Calculated properties

[optB88-vdW] CuBiOTe (P4/nmm, tetragonal), +2% biaxial strain in the (100) plane, other dimensions held (remark: doubtful): DOS near EF (about ±0.2 eV) = 0.116 states/eV per atom
[DFT-r2SCAN] NiS (P63/mmc), on the lattice of NiSe (remark: doubtful): magnetic moment per atom = 0.85 μB/atom
[DFT-PBE] LiC (Immm, orthorhombic): length of lattice vector a = 3.628 Å, unit cell dimension b = 4.830 Å, lattice constant c = 5.369 Å, D_calc = 1.338 g/cm3, mean nearest-neighbour distance = 1.727 Å, shortest C nearest-neighbour distance = 1.258 Å [measured: a = 3.652, b = 4.831, c = 5.434 Å (diffraction, on the paper's own axes), density 1.3 g/cm³ (orthorhombic)]
[DFT (LDA)] Pb2SSe, sheet, +1% uniaxial strain in its plane, at right angles to a shortest lattice vector (remark: doubtful): EA = 3.37 eV
[SevenNet-0 (machine-learned potential)] Cu2InGaO4 (P-3m1, trigonal): compression modulus = 138 GPa
[SevenNet-l3i5 (machine-learned potential)] RuIr (Pm-3m, cubic): formation enthalpy = 0.15 eV atom⁻¹
[DFT-PBEsol] Ge2N2O (Cmc21), on the lattice of Ti2N2O: calculated band-gap energy = 1.18 eV
[PBE0@PBE] wurtzite GaP (P63mc), -0.8% biaxial strain in the (10-10) plane: calculated minimum vertical band gap = 2.634 eV [measured: GaP (wurtzite, P63mc): band gap 2.13 eV (nanostructure, 4 K)]
[WC] TaTiAl2 (I4/mmm, tetragonal): DOS near EF (about ±0.2 eV) = 0.635 states/eV per atom, mean carrier speed at the Fermi energy = 3.906 10⁵ m/s
[DFT-PBE] Ti2CO2 (I-4m2, tetragonal), at 2 GPa: minimum optical phonon frequency ω_min at the Γ point (imaginary modes negative) = 166.1 1/cm
[DFT-PBEsol] In3P2As (Cm), -3% biaxial strain in the (001) plane: length of lattice vector a = 17.75 Å, unit cell dimension b = 4.084 Å, lattice constant c = 8.608 Å, D_calc = 5.261 g/cm3, mean nearest-neighbour distance = 2.527 Å, shortest P nearest-neighbour distance = 2.507 Å
[PBE+D3(BJ)] In9Ga3Se6TeS5 (P31m, trigonal), -3% biaxial strain in the (0001) plane: electron effective mass = 0.14 m_e